Simulation summary

## BaSrMgMoO6 (F-43m)
DFT-r2SCAN results
average volume per atom: 12.8 Å³ per atom

## InS (R-3m)
PBEsol on HSE06 bands + SOC results
remark: doubtful
electron mobility (directional average, 300 K): 572.2 cm²/(V s)
basal-plane electron mobility at 300 K: 511.9 cm²/(V s)
c-axis component of the electron mobility tensor at 300 K: 692.9 cm²/(V s)
average electron mobility in the strained plane at 300 K: 511.9 cm²/(V s)
out-of-plane electron mobility at 300 K under in-plane strain: 692.9 cm²/(V s)
isotropically averaged hole mobility (T = 300 K): 74.05 cm²/(V s)
experiment: InS (Pnnm): electron mobility 50 cm²/(V s) (single crystal, 295 K, Hall mobility, Hall effect); InS (orthorhombic, Pnnm): electron mobility 50 cm²/(V s)

## AlZn3 (R-3m), ε_biax = +3% in the (0001) plane
DFT-PBEsol results
remark: doubtful
mean Fermi speed: 14.14 10⁵ m/s

## hcp Ag, ε_biax = -2% in the (11-20) plane
EAM (force field) results
average volume per atom: 16.8 Å³ per atom
experiment: unstrained Ag (P63/mmc): volume 17.81 Å³/atom (diffraction)

## Li3RhO4 (Cmmm), ε_biax = +2% in the (010) plane
DFT-PBEsol results
average volume per atom: 8.9 Å³ per atom

## FePt3B2 (Fmm2), at the lattice parameters of FeNi3B2
PET-OMat-S (machine-learned potential) results
lowest zone-centre optic mode frequency (negative when imaginary): -112.5 cm^-1

## Li4AgCl5 (R-3m)
PBEsol+D3 results
lowest zone-centre optic mode frequency (negative when imaginary): 54.82 cm^-1

## PtSe2O8 (C2/m)
r²SCAN+D3(BJ) results
remark: doubtful: it relaxed to a cell whose proportions differ from the given one's by over 8%
ΔEf: -0.47 eV per atom

## SrHg (Pm-3m)
DFT (LDA) results
theoretical Eg: 0.00 eV

## InAl2PAs2 (I-4m2), uniaxial strain ε = -3% along [110]
DFT-PBEsol results
average volume per atom: 23.4 Å³ per atom

## NbVW (P-3m1)
HISS results
remark: doubtful: it relaxed to a cell whose proportions differ from the given one's by over 8%
density of states within about 0.2 eV of the Fermi energy: 0.765 states/eV per atom

## Ir3Zn (P4/mmm)
DFT-PBEsol results
average volume per atom: 13.9 Å³ per atom

## PtTe5 (Cmmm), at 1.5 GPa
DFT-r2SCAN results
density of states within about 0.2 eV of the Fermi energy: 0.306 states/eV per atom

## YSc2InN4 (Pmm2), ε_biax = -1% in the (010) plane
DFT-r2SCAN results
maximum first-shell Sc–neighbour separation r_max: 2.347 Å
out-of-plane strain normal to (010): 0.687 %

## LaPt3 (Pm-3m), at the lattice parameters of LaSn3
DFT-r2SCAN results
density of states within about 0.2 eV of the Fermi energy: 0.757 states/eV per atom
unscreened plasma energy averaged over polarisation directions: 3.884 eV
direction-averaged resistivity scaling figure of merit (ρ0λ): 21.38 10⁻¹⁶ Ω m²

## In2SeMoO8 (Cmmm)
DFT-HSE06 results
average volume per atom: 11.9 Å³ per atom